DFT (r2SCAN) predicts that orthorhombic MoNb (Cmmm) has an elongation of the equilibrium shape of 1.01, a flatness of the equilibrium shape of 1.02, a mean surface energy of the equilibrium shape of 2.81 J/m², a formation energy of a 5 nm particle of 0.282 eV per atom and a sphericity of the equilibrium shape of 0.97.
DFT (r2SCAN) predicts that Mn5Rh6Ga (Cmmm) has an energy of formation of -0.51 eV/atom.
evGW0 gives Bi2GeTe4 (R3m) a computed band gap of 0.57 eV. When Bi2GeTe4 (alloy, R-3m) is measured, the band gap is 0.18 eV (10 K, photon-energy-dependent ARPES).
DFT (r2SCAN) predicts that hexagonal Ir2Ba3LiO9 (P63/mmc) has a volume of 13.8 Å³/atom. In experiments on it, the volume is 13.80 Å³/atom (diffraction).
DFT (r2SCAN) gives tetragonal ordered AlAs0.5P0.5 (P-4m2) a bulk modulus of 83 GPa.
DFT (r2SCAN) gives hexagonal GaV3C2 (P63/mmc) a density of 6.31 g/cm³, an energy above competing phases of -4 meV/atom, a cohesive energy of 5.95 eV/atom and a states at Fermi level of 0.57 per eV per atom.
r2SCAN+rVV10 gives trigonal CdCu2S2 (P-3m1) a net moment of 0.00 μB/atom.
r2SCAN+rVV10 gives Ca6Pb5 (Ibam) a density of 6.18 g/cm³, an energy above competing phases of 52 meV/atom, a cohesive energy of 3.24 eV/atom and a states at Fermi level of 0.40 per eV per atom.